MnCo2Ni4Pt (space group Fmm2)
functional: MACE-MPA-0 (machine-learned potential)
speed of sound (shear waves, polycrystal): 2.861 km s⁻¹
Debye temperature from elastic constants: 416.0 K

AgCuIn4 (space group Cccm), Pd substituting for Cu, 1 in 6
functional: vdW-DF2
remark: doubtful
electronic DOS in a window of about ±0.4 eV centered on the Fermi energy: 0.372 states/eV per atom

silver chromium telluride (AgCrTe<sub>2</sub>) (space group #166)
functional: r²SCAN+SOC
magnetic moment per atom: 0.75 μB per atom

InGa<sub>3</sub>AsSb<sub>3</sub>(11-20) (space group #160), 6.5 Å film
functional: hybrid DFT (HSE06)
calculated direct gap E<sub>g</sub>,dir: 0.985 eV

Al2Ga3NP4 (space group C2)
functional: r²SCAN+D4
calculated band gap: 1.85 eV

magnesium nickel oxide (MgNi<sub>4</sub>O<sub>8</sub>) (space group #166)
functional: DFT-PBEsol
remark: not the ground state; doubtful: the moment doesn't fit the electron count, so bands are partly filled on this k-mesh
max. atomic spin moment m<sub>s</sub>: 1.467 μ_B

intermetallic Ca<sub>5</sub>Mg<sub>4</sub>Al (space group #123)
functional: DFT (LDA)
calculated band gap: 0.00 eV

intermetallic Pd<sub>3</sub>Al (space group #221)
functional: DFT-PBEsol
electronic DOS in a window of about ±0.4 eV centered on the Fermi energy: 0.723 states/eV per atom
G<sub>VRH</sub>: 61.06 GPa
Hill Young's modulus E<sub>H</sub>: 165.6 GPa
second-order elastic constant C<sub>11</sub>: 233.9 GPa
second-order elastic constant C<sub>12</sub>: 170.0 GPa
second-order elastic constant C<sub>44</sub>: 94.13 GPa

MgZn<sub>4</sub>Cd<sub>3</sub>S<sub>2</sub>Se<sub>2</sub>Te<sub>4</sub> (space group #1)
functional: MACE-MPA-0+D3(BJ) (machine-learned potential)
cell volume per atom: 27.2 A^3/atom

cadmium aluminum telluride (CdAl<sub>2</sub>Te<sub>4</sub>) (space group #111), Mg dopant on an Al site, 1 in 8
functional: DFT (r2SCAN)
lattice parameter a: 5.997 angstrom
c-axis length: 6.461 angstrom
average distance from the impurity site to the 4 nearest atoms: 2.803 angstrom
lattice volume change on a per-atom basis: 0.882 %

intermetallic Mn<sub>4</sub>Pt<sub>2</sub>CuAg (space group #21)
functional: r²SCAN+rVV10
remark: not the ground state
electronic DOS in a window of about ±0.4 eV centered on the Fermi energy: 0.414 states/eV per atom
spin polarisation of the electronic states near the Fermi level: -32.68 %
max. atomic spin moment m<sub>s</sub>: 4.136 μ_B

InGa2Al3Sb6 (space group Pm), Tl substituting for Ga (site 1 of 2), 1 in 8
functional: DFT-PBEsol
substitution energy E<sub>sub</sub>: 0.68 eV

Ge2As2Te5 (space group P-3m1), V substituting for Ge, 1 in 8
functional: rVV10
total magnetic moment per cell: 3 μ_B
max. atomic spin moment m<sub>s</sub>: 2.514 μ_B

La2RhPtP2 (space group P-6m2), (11-20) surface, 4.1 Å film
functional: GAM
electronic DOS in a window of about ±0.2 eV centered on the Fermi energy: 0.818 states/eV per atom

β-InSe (space group P63/mmc), Cd substituting for In, 1 in 16
functional: r²SCAN+D3(BJ)
remark: doubtful: the moment doesn't fit the electron count, so bands are partly filled on this k-mesh
calculated max. energy gap near E<sub>F</sub>: 0.598 eV
calculated highest occupied to lowest unoccupied eigenvalue gap: 0.000 eV
measured: undoped InSe (P63/mmc): band gap 1.34 eV (single crystal, 17 K, optical absorption edge)

zirconium aluminum arsenide (Zr<sub>6</sub>AlAs<sub>2</sub>) (space group #189)
functional: PET-OMat-S (machine-learned potential)
bulk modulus: 113 GPa